First-principles data

crystal	space group	system	method	remark	result	expt.
tetragonal MgC2	No. 136	Te at the Mg position (Te_{Mg}), 1 in 8	LDA	-	computed maximum bandgap in the neighbourhood of the Fermi energy 0.597 eV; computed energy gap between occupied and unoccupied states 0.597 eV	-
orthorhombic Rb2KOCl	No. 63	neutral interstitial Li (Li_{i}), 30-atom cell	r²SCAN+rVV10	-	computed maximum bandgap in the neighbourhood of the Fermi energy 1.315 eV; computed energy gap between occupied and unoccupied states 0.000 eV	-
rhombohedral BaBiO3	R-3	As substituting for O, 1 in 18	HSE06	-	computed maximum bandgap in the neighbourhood of the Fermi energy 0.728 eV; computed energy gap between occupied and unoccupied states 0.000 eV	-
monoclinic AgBiW2O8	No. 12	-	PBEsol	-	computed maximum bandgap in the neighbourhood of the Fermi energy 2.432 eV; computed energy gap between occupied and unoccupied states 2.432 eV	-
TiSn4S5Se5	-	P at the S position (P_{S}) (site 1 of 5) in a sheet, 1 in 10	HSE03	-	computed maximum bandgap in the neighbourhood of the Fermi energy 0.557 eV; computed energy gap between occupied and unoccupied states 0.000 eV	-
kesterite Cu2ZnGeS4	-	Pt at the Ge position (Pt_{Ge}), 1 in 4	r2SCAN	-	computed maximum bandgap in the neighbourhood of the Fermi energy 0.297 eV; computed energy gap between occupied and unoccupied states 0.000 eV	undoped Cu2ZnGeS4 (I-4): band gap = 2.25 eV (single crystal, spectroscopic ellipsometry at room temperature)
monoclinic Cu2InAlS2Se2	No. 5	As at the Se position (As_{Se}), 1 in 10	HSE12s	-	computed maximum bandgap in the neighbourhood of the Fermi energy 1.068 eV; computed energy gap between occupied and unoccupied states 0.511 eV; total spin moment per cell 1 μB; maximum spin magnetic moment on a single atom 0.223 μB	-
monoclinic SnGeSe3	No. 14	neutral Ge-on-Sn antisite (Ge_{Sn}), 40-atom cell	HSE06	-	computed maximum bandgap in the neighbourhood of the Fermi energy 1.527 eV; computed energy gap between occupied and unoccupied states 1.527 eV	-
monoclinic CdHg7S4Se4	No. 6	-	HSE06	-	computed maximum bandgap in the neighbourhood of the Fermi energy 0.233 eV; computed energy gap between occupied and unoccupied states 0.233 eV	-
double perovskite Ca2ScOsO6	-	-	HSE06	not the ground state	computed maximum bandgap in the neighbourhood of the Fermi energy 1.813 eV; computed energy gap between occupied and unoccupied states 1.813 eV	-
monoclinic Sr2SiO4	-	S at the O position (S_{O}) (site 3 of 4), 1 in 16	SCAN0	-	computed maximum bandgap in the neighbourhood of the Fermi energy 6.806 eV; computed energy gap between occupied and unoccupied states 6.806 eV	-
ZnSiO3 ilmenite	-	Au at the Si position (Au_{Si}), 1 in 8	HSE06	doubtful	computed maximum bandgap in the neighbourhood of the Fermi energy 2.123 eV	-
orthorhombic Ag5SbS4	No. 36	Mg at the Sb position (Mg_{Sb}), 1 in 4	HSE06	-	computed maximum bandgap in the neighbourhood of the Fermi energy 1.416 eV	undoped Ag5SbS4 (stephanite, Cmc21): band gap = 1.62 eV (powder, diffuse reflectance spectroscopy)
orthorhombic CdHg2Zn3Se6	No. 25	-	MS-B86bl	-	computed maximum bandgap in the neighbourhood of the Fermi energy 0.426 eV; computed energy gap between occupied and unoccupied states 0.426 eV	-
orthorhombic LaAlO3	No. 74	In at the Al position (In_{Al}), 1 in 12	mBEEF	-	computed maximum bandgap in the neighbourhood of the Fermi energy 4.485 eV; computed energy gap between occupied and unoccupied states 4.485 eV	undoped LaAlO3 (perovskite, R-3c): band gap = 5.6 eV
KSrNb2O6F	Immm	Ta substituting for Nb, 1 in 8	HISS	-	computed maximum bandgap in the neighbourhood of the Fermi energy 4.227 eV; computed energy gap between occupied and unoccupied states 4.227 eV	-